According to HSE, Sr2ScTaO6 in P4/mmm has a computed smallest direct gap of 4.597 eV. According to r2SCANh, SrSnF6 in P312 has a computed smallest direct gap of 7.710 eV. According to HSE, ordered In0.5Ga0.5N in R-3m ((10-10) in-plane biaxial strain of -0.8%) has a computed smallest direct gap of 1.878 eV. In the lab, In0.5Ga0.5N (alloy, wurtzite, P63mc) shows a band gap of 1.75 eV (film, 295 K, optical absorption). According to r²SCAN, RbSnSb in R3m has a computed smallest direct gap of 0.560 eV. At the vdW-DF-cx level, Li3N in Pm-3m shows a computed smallest direct gap of 1.489 eV. At the LDA level, NaBiHf2O6 in R3 shows a computed smallest direct gap of 3.120 eV. At the r²SCAN level, KAlS2 in I-4m2 shows a computed smallest direct gap of 3.384 eV. At the HSE level, ordered Hg0.25Zn0.75S in R3m shows a computed smallest direct gap of 1.882 eV. At the N12-SX level, BeZn3S4 in P-4m2 shows a computed smallest direct gap of 4.082 eV. According to r²SCAN, YCuSe2 in Pnma has a computed smallest direct gap of 1.648 eV. At the HSE level, Pb2Bi2STe4 in R3m shows a computed smallest direct gap of 0.552 eV. At the HSE level, ordered In0.75Al0.25Sb0.25As0.75 in Pmm2 shows a computed smallest direct gap of 0.694 eV, a hole mass (harmonic mean over directions) of 0.110 m_e, a shear modulus (Hill average) of 30.84 GPa, a Young's modulus (Hill average) of 78.51 GPa, a Poisson's ratio (Hill average) of 0.273 and a Vickers hardness (empirical estimate) of 4.656 GPa. According to HSE, CaMg5As4 in P-3m1 (-4.5% biaxial strain in the (10-10) plane, other dimensions held) has a computed smallest direct gap of 2.310 eV, an energy relative to the unstrained cell of 40.25 meV/atom and a mean in-plane stress, positive in tension of -7.120 GPa. According to WC, FeSi-type RuSi in P213 has a computed smallest direct gap of 0.313 eV. In experiments on RuSi (P213), the band gap is 0.26 eV (electrical transport). According to HSE, Ba2ZnO2Br2 in C2/m (using the Sr2ZnO2Br2 cell parameters) has a computed smallest direct gap of 5.692 eV. According to LDA, CsSbCl6 in R-3 (+1.2% biaxial strain in the (0001) plane) has a computed smallest direct gap of 1.531 eV.